Within r2SCAN+rVV10, Mg3As2 in Ia-3 is found to have a magnetic moment of 0.0 μB/atom. TlBiO2 in Pm was studied in rev-vdW-DF2, where its volume equals 20 Å³/atom. Within r2SCAN+U, NiPd3O6 in Pmc21 is found to have a largest atomic moment of 1.41 μB, a magnetisation of 0.21 T, a size of the spin polarisation at Fermi level of 90 % and a lead of parallel spins over the best other order of 4 meV per magnetic atom. CsTa3O8 in R-3c (temperature: 300) was studied in Boltzmann equation in r2SCAN, where its mean lattice thermal conductivity in r2SCAN at 300 K equals 2.33 W/(m K), its lattice thermal conductivity in its worst direction at 300 K by the Boltzmann equation in r2SCAN equals 1.77 W/(m K), its ratio of the best direction's lattice thermal conductivity to the worst's at 300 K by the Boltzmann equation in r2SCAN equals 1.96, its mean width of the phonons, as a share of their frequency, at 300 K by the Boltzmann equation in r2SCAN equals 1.20 % and its share of the lattice thermal conductivity that is tunnelling between modes at 300 K by the Boltzmann equation in r2SCAN equals 7.44 %. Within HSEsol, MgCdTe2 in P-4m2 is found to have a formation energy of -0.8 eV/atom. Within r2SCAN with the gap of HSE06, with independent particles, MgPdO3 in R3c is found to have a film's extinction coefficient k at 193 nm of 1.75 and a film's refractive index n at 193 nm of 0.79. Be2PH in Pm was studied in r2SCAN+rVV10, where its magnetic moment equals 0.0 μB/atom. Measurements on CuSe (α, P63/mmc) find a formation enthalpy of -39.5 kJ/mol (298.15 K, direct synthesis calorimetry). Within HSE06+D3, CuSe in P63/mmc is found to have a formation energy of 0.0 eV/atom. Within Boltzmann equation in PET-MAD, on a structure that the potential relaxed and DFT didn't, HgAl2SiAs4 in Pmn21 (temperature: 300, grain: 50) is found to have a mean lattice thermal conductivity at 300 K by the Boltzmann equation in a learned potential of 7.40 W/(m K), a lattice thermal conductivity in its best direction at 300 K by the Boltzmann equation in a learned potential of 8.26 W/(m K), a lattice thermal conductivity in its worst direction at 300 K by the Boltzmann equation in a learned potential of 6.80 W/(m K), a ratio of the best direction's lattice thermal conductivity to the worst's at 300 K by the Boltzmann equation in a learned potential of 1.21, a mean lattice thermal conductivity with one isotope of each element at 300 K by the Boltzmann equation in a learned potential of 7.43 W/(m K) and a mean width of the phonons, as a share of their frequency, at 300 K by the Boltzmann equation in a learned potential of 0.69 %. Within r2SCAN, BaMnAsF in P4/nmm (remark: without scattering by spins) is found to have a lattice thermal conductivity along a at 300 K by the Boltzmann equation in r2SCAN of 6.94 W/(m K), a lattice thermal conductivity along b at 300 K by the Boltzmann equation in r2SCAN of 6.94 W/(m K), a lattice thermal conductivity along c at 300 K by the Boltzmann equation in r2SCAN of 4.15 W/(m K), a mean lattice thermal conductivity with one isotope of each element at 300 K by the Boltzmann equation in r2SCAN of 6.02 W/(m K) and a lattice thermal conductivity in its best direction at 300 K by the Boltzmann equation in r2SCAN of 6.94 W/(m K). Cs4Cu6O5 in P-62c (temperature: 300) was studied in r2SCAN+U, where its lattice thermal conductivity along c at 300 K by the Boltzmann equation in r2SCAN+U equals 0.38 W/(m K). BaPd3Ti4O12 in I23 was studied in HSE06, where its calculated least direct gap equals 2.02 eV and its calculated band gap with spin-orbit coupling equals 1.97 eV. Ta4CN3 in Pm-3m was studied in r2SCAN, where its volume equals 11 Å³/atom. Li2ZnTe2 in Fdd2 was studied in r2SCAN+rVV10, where its formation energy equals -0.9 eV/atom. Within r2SCANh, Bi2ZrTiO7 in P1 is found to have a volume of 14 Å³/atom. Within HSE06, Sr9Y2O12 in P-3m1 is found to have a calculated band gap of 4.7 eV. A (110) slab of Zn3TeS2 in Cmc21 was studied in r2SCAN+rVV10, where its ionization potential equals 6.1 eV. Within r2SCAN+rVV10, In4TeSe2 in Pnnm is found to have a formation energy of -0.5 eV/atom. Sr2La3Nb3O14 in C2 was studied in Meep, on r2SCAN with the gap of HSE06, where its wire-grid extinction ratio at 193 nm equals 44.8 dB. A (11-23) slab of Nb3Mo4 in R-3m was studied in r2SCAN, where its surface energy equals 3.1 J/m2. Measurements on Fe2TiSn (Fm-3m) find a volume of 14.01 Å³/atom (diffraction). Heusler Fe2TiSn in Fm-3m was studied in r2SCAN+rVV10, where its volume equals 14 Å³/atom. Cs2SnGe in P-42c was studied in r2SCAN, where its density equals 4.20 g/cm³, its energy above competing phases equals 6 meV/atom and its cohesive energy equals 2.49 eV/atom. ScGe2SbSe5 in P3m1 (gap: HSE06, wavelength: 365, period: 100, width: 30, height: 150) was studied in an index that was given by hand (remark: a lower bound, with an index that was given by hand), where its wire-grid extinction ratio at 365 nm equals 67.6 dB. half-Heusler LaPtBi in F-43m was studied in r2SCAN, where its bulk modulus equals 85 GPa. Within r2SCAN, a (01-12) slab of MgV2B6 in R-3m is found to have a work function of 4.0 eV. MgAl2GeAs4 in I-4 was studied in r2SCANh, where its magnetic moment equals 0.0 μB/atom. Ga5Sb2 in R-3m was studied in rev-vdW-DF2, where its density equals 6.17 g/cm³, its energy above competing phases equals 111 meV/atom and its states at Fermi level equals 0.45 per eV per atom. Within r2SCAN, KLa3Se4 in R-3m (spin-orbit: if heavy) is found to have a resistivity at 300 K of a square wire 8 nm wide in r2SCAN, with any correction for spin-orbit coupling of 69.3 μΩ cm. Within r2SCAN, PbFCl-type CaBrF in P4/nmm (gap: HSE06, wavelength: 589, thickness: 500) is found to have a calculated Kane energy of the transition across the least direct gap of 0.00 eV. stannite Ag2ZnSiSe4 was studied in r2SCAN, where its shear modulus equals 18 GPa and its Young's modulus equals 48 GPa. Within r2SCAN+rVV10, Be5ZnAs2Se3 in Imm2 is found to have a formation energy of -0.6 eV/atom. Measurements on SiC (3C, F-43m) find a smallest direct gap of 6.0 eV (298 K). Within HSE06, SiC in P42/mnm is found to have a calculated least direct gap of 3.84 eV.